- SiTe2 in Ibam, (130) surface: r2SCAN surface formation energy 0.05 J/m²
- Lu2GeO5 in C2/c: HSE06 lattice thermal conductivity (LTC) along the highest-LTC direction, HSE06-BTE, 300 K 3.70 W/(m K)
- ordered AgInTe1.5Se0.5 in C2: r2SCAN crystal density 5.79 g/cm³, energy above the convex hull of competing phases 6 meV/atom, cohesive energy per atom 2.89 eV atom⁻¹
- Li3Rh in Fm-3m: r2SCAN atomic volume 13.3 A^3/atom
- YPd3S4 in Pm-3n: r2SCAN ΔEf -1.05 eV atom⁻¹
- HgSn6 (001) in Cmcm: r2SCAN+rVV10 surface formation energy 0.58 J/m²
- Ba3LaAlGeO8 in Pc, temperature: 300: Boltzmann equation in r2SCAN orientation-averaged phonon thermal conductivity at 300 K from r²SCAN Boltzmann transport calculations 1.34 W/(m K), lattice contribution to the thermal conductivity along the least conducting axis at 300 K, calculated by solving the BTE with the r²SCAN functional 1.11 W/(m K), highest-to-lowest directional ratio of lattice thermal conductivity κl at 300 K obtained by solving the BTE with r2SCAN force constants 1.32, mean relative phonon linewidth at 300 K (r2SCAN) 3.5 %, Wigner coherence term as a fraction of the total lattice thermal conductivity at 300 K (r2SCAN, Boltzmann transport) 28.80 %
- CsTaW2N6 in I41/a: HSE06 computed minimum direct band gap 2.97 eV
- Ta2In2CS2 (0001) in R-3m: r2SCAN+rVV10 surface formation energy 0.46 J/m²
- Tl2MnTeO6 in P-31c, temperature: 300: Boltzmann equation in r2SCAN+rVV10 (remark: without scattering by spins) orientation-averaged phonon thermal conductivity at 300 K from r²SCAN Boltzmann transport calculations 2.94 W/(m K), lattice contribution to the thermal conductivity along the least conducting axis at 300 K, calculated by solving the BTE with the r²SCAN functional 0.79 W/(m K), highest-to-lowest directional ratio of lattice thermal conductivity κl at 300 K obtained by solving the BTE with r2SCAN force constants 5.10
- MgZnSiO4 (01-12) in R3: r2SCAN (remark: perhaps lowered by a distortion) surface formation energy 1.20 J/m²
- LuYGaSbO7 in P4122: HSE06 computed Eg 4.21 eV
- ScSe2 in C2/m: r2SCAN bulk modulus B 68 GPa
- B-type Sc2O3 in C2/m: r2SCAN (remark: without LO-TO splitting) ω_max(Γ) 686 cm⁻¹; vs experiment: Sc2O3 (Ia-3): highest zone-centre phonon = 669 cm⁻¹ (powder, Raman)
- MgAl4Te7 in P1: HSEsol (remark: without LO-TO splitting) ω_max(Γ) 356 cm⁻¹
- CdZnAs4 in Pc: HSE06 computed Eg 1.63 eV